When PtNiAl2 in Fm-3m is calculated with MN15-L, the density of states within about 0.4 eV of the Fermi energy is 0.367 states/eV per atom.

When Ti3Co7 in C2/m is calculated with vdW-DF-cx, the density of states within about 0.2 eV of the Fermi energy is 1.137 states/eV per atom.

We ran DFT-LDA on VPt2S4Te2 in C2/m and found that its density of states within about 0.2 eV of the Fermi energy is 0.451 states/eV per atom and its highest spin moment of any atom is 1.298 Bohr magnetons.

We ran DFT (r2SCAN) on Ba4ZrTaRu2O12 in R-3m (-0.5% biaxial strain in the (0001) plane) and found that its calculated E_gap is 0.00 eV.

When delta-AuSn in P6_3/mmc is calculated with optB88-vdW, the volume per atom is 24.7 Å^3/atom. In experiments on it, the volume is 22.35 Å³/atom (diffraction).

We ran DFT (PBEsol) on Co3Ir4 in I4/mmm and found that its volume per atom is 12.6 Å^3/atom.

When HfTi2C2 in P6_3/mmc is calculated with DFT (PBEsol), the volume per atom is 13.1 Å^3/atom.

We ran hybrid DFT (HSE06) on CoW in Pm-3m (remark: not the ground state) and found that its density of states within about 0.2 eV of the Fermi energy is 0.432 states/eV per atom, its spin polarization around the Fermi energy is 3.68 % and its highest spin moment of any atom is 1.980 Bohr magnetons.